Simulation summary

r2SCAN run on WIrO4 (Cmmm), (100) face, 6.6 Å slab finished: WF = 6.01 eV
PBE run on Hf4Ni4AlSn (P4/m) finished: density ρ = 10.99 g cm⁻³, ⟨dNN⟩ = 2.616 Å, lattice constant a = 7.029 Å, length of lattice vector c = 3.347 Å, average distance from Sn to its 14 nearest neighbors = 3.089 Å, average distance from Al to its 14 nearest neighbors = 2.998 Å
vdW-DF-C09 run on TiWO5 (Pmn2_1), (100) face, 9.5 Å slab finished: E_vac − E_CBM = 5.34 eV
EAM (force field) run on Ru (Fm-3m), neutral Ru vacancy, 27-atom cell, from the pure elements finished: formation energy = 1.92 eV
WC run on L10 NiZn, (110) face, 11.5 Å slab finished: DOS within ~0.2 eV of EF = 0.414 states/eV per atom
PBE run on Ta, (001)-cut slab, ≈10 Å thick, Ta → Fe substitution at the outermost Ta sites finished: computed band gap Eg = 0.00 eV
optB88-vdW run on cristobalite-type BPO4, Sn substituting for P, 1/5 substitution finished: net spin magnetic moment per cell = 1 Bohr magnetons, largest single-site spin moment (m_max) = 0.166 Bohr magnetons
r2SCAN run on Ni4Pt2GeSi5 (Pm) (remark: doubtful: it includes the strain energy of another functional's geometry) finished: ΔEf = -0.40 eV/atom
PBEsol run on AlGa3PAs2Sb (Cm) finished: density ρ = 4.775 g cm⁻³, ⟨dNN⟩ = 2.426 Å, lattice constant a = 13.41 Å, b = 4.050 Å, length of lattice vector c = 7.005 Å, β angle of the conventional unit cell = 100.1 deg
PET-MAD-S 1.6 (machine-learned potential) run on SrPb (Cmcm), (010) face, 12.4 Å slab finished: surface energy = 0.34 J/m^2
PBEsol run on Ta2BP (R-3m) finished: θD from the mean sound velocity = 455.1 K
LDA run on TaMoS4 (Pm), two-dimensional crystal, number of layers: 2 finished: WF = 6.20 eV
HSE06 run on MgCdZnCuO4 (Pm) finished: net magnetic moment μ = 0.12 μB/atom
PBEsol run on TaN (P63/mmc), (10-10) surface, 7.7 Å film finished: WF = 4.00 eV [measured: TaN (phase not stated): work function = 4.3 eV (film, approximate, gate metal)]
GLLB-SC run on wurtzite ZnTe, (11-20) face, 6.4 Å slab finished: computed smallest valence-to-conduction band gap at the same k-point = 3.686 eV [measured: ZnTe (P63mc): optical gap = 3.13 eV (nanostructure, 1.5 nm, (11-20) face, UV-Vis absorption)]
r2SCAN run on ScAl2InN4 (Pmmm) (remark: doubtful: the cell and its end members may not have kept one structure) finished: ΔE_mix vs. Pmmm Sc3InN4 and Pmmm Al3InN4 = 130.5 meV per atom
TPSS run on SiC3 (R3m), neutral C vacancy (next to 3 C and 1 Si), -0.75% biaxial strain in the (0001) plane (cubic {111}), 28-atom supercell (remark: doubtful: the moment doesn't fit the electron count, so bands are partly filled on this k-mesh) finished: computed largest gap near EF = 0.560 eV, computed ε(lowest unoccupied) − ε(highest occupied) = 0.000 eV
PBEsol run on Sn3Te4Se2, two-dimensional crystal (remark: doubtful: it includes the strain energy of another functional's geometry) finished: mixing energy relative to isostructural SnTe2 and SnSe2 sheets = 8.250 meV per atom
PET-OMat-S (machine-learned potential) run on Hf2ZrTiSi8 (Pm), neutral Zr-on-Hf antisite (site 2 of 2), 24-atom cell, from the pure elements finished: formation energy = -0.27 eV
HSEsol run on brookite TiO2 (Pbca), (010) face, 4.6 Å slab finished: computed band gap Eg = 4.89 eV [measured: bulk TiO2 (brookite, Pbca): band gap = 3.3 eV]
LDA run on ordered In0.5Al0.5Sb (P-4m2), neutral Sb vacancy, 32-atom host supercell, chemical potentials taken from the elemental phases (remark: doubtful: it includes the strain energy of another functional's geometry) finished: formation energy = 2.98 eV
r2SCAN+D4 run on In3Ga2P2As3 (R3m), (11-20) face, 4.1 Å slab (remark: doubtful: it includes the strain energy of another functional's geometry) finished: surface energy = 0.59 J/m^2
PBEsol run on CoAgAl2 (P4mm), (110) face, 9.0 Å slab finished: WF = 4.57 eV
PBE+D3(BJ) run on In3GaTeSe3 (Cm), two-dimensional crystal, number of layers: 2 (remark: doubtful) finished: ionisation energy = 5.65 eV